PBEsol run on TlPbKBr6 (No. 149) finished: formation enthalpy = -1.03 eV atom⁻¹
N12 run on Sc2Sr3O5S (No. 123) finished: second-order elastic constant C11 = 179.0 GPa, second-order elastic constant C12 = 100.1 GPa, second-order elastic constant C13 = 51.50 GPa, second-order elastic constant C33 = 132.7 GPa, second-order elastic constant C44 = -287.0 GPa
non-SCC DFTB (tight binding) run on cubic boron nitride, under uniaxial strain of -0.5% in the [111] direction finished: average volume per atom = 6.3 Å3/atom [expt.: unstrained BN (F-43m): volume = 5.91 Å³/atom (diffraction)]
PBEsol run on PtAl7 (P-1) finished: average DOS within approximately ±0.2 eV of the Fermi level = 0.332 states/eV per atom, Hill shear modulus = 49.96 GPa, VRH Young's modulus = 130.1 GPa, Hill-averaged Poisson ratio = 0.302, aggregate compressional wave velocity V_P = 5.845 km s⁻¹, transverse acoustic velocity v_T in polycrystalline form = 3.112 km s⁻¹
GFN1-xTB (tight binding) run on NbSi4C5 (No. 82) finished: lowest q = 0 optical phonon frequency ν_opt (minus sign if imaginary) = 178.4 cm⁻¹
Stillinger-Weber (force field) run on wurtzite cadmium telluride, biaxial ε_∥ = +3%, (11-20) plane finished: energy relative to the unstrained structure = 10.28 meV atom⁻¹, average in-plane normal stress (+ tensile, − compressive) = 1.557 GPa
PET-OMat-S (machine-learned potential) run on Ta5Ru (C2/m) finished: formation enthalpy = -0.20 eV atom⁻¹
optPBE-vdW run on Sn5GeSi3C3 (No. 157) finished: average DOS within approximately ±0.4 eV of the Fermi level = 0.249 states/eV per atom, Ge2SiC–Sn2SiC mixing energy (P3m1 endmembers as reference) = 57.21 meV atom⁻¹
PBEsol run on In2Au (No. 225) finished: lowest q = 0 optical phonon frequency ν_opt (minus sign if imaginary) = 115.8 cm⁻¹
PET-OMat-S (machine-learned potential) run on ZnCd6Se7 (No. 160) finished: K_0 = 45 GPa
rMS-RPBEl run on MgLa2Y (P4mm) finished: formation enthalpy = -0.04 eV atom⁻¹
LDA run on PtVTe4 (No. 164) finished: net spin moment = 0.25 μB per atom
PBEsol run on ZrYB4 (No. 71) finished: lowest q = 0 optical phonon frequency ν_opt (minus sign if imaginary) = 204.1 cm⁻¹, electron-phonon interaction constant lambda = 0.246, electronic mean free path at T = 300 K = 16.65 nm
PET-OMAD-S+D3(BJ) (machine-learned potential) run on ordered LiNbSe1.5S0.5 (No. 156), +3% uniaxial deformation along [11-20], cell otherwise fixed finished: energy relative to the unstrained structure = 7.103 meV atom⁻¹, uniaxial stress (+ tensile, − compressive) = 4.580 GPa
PBEsol run on calcium metaniobate (No. 12) (remark: doubtful) finished: unit-cell edge length a = 9.964 Å
vdW-DF2 run on ordered InAs0.25Sb0.75 (No. 25) finished: theoretical VBM–CBM gap = 0.00 eV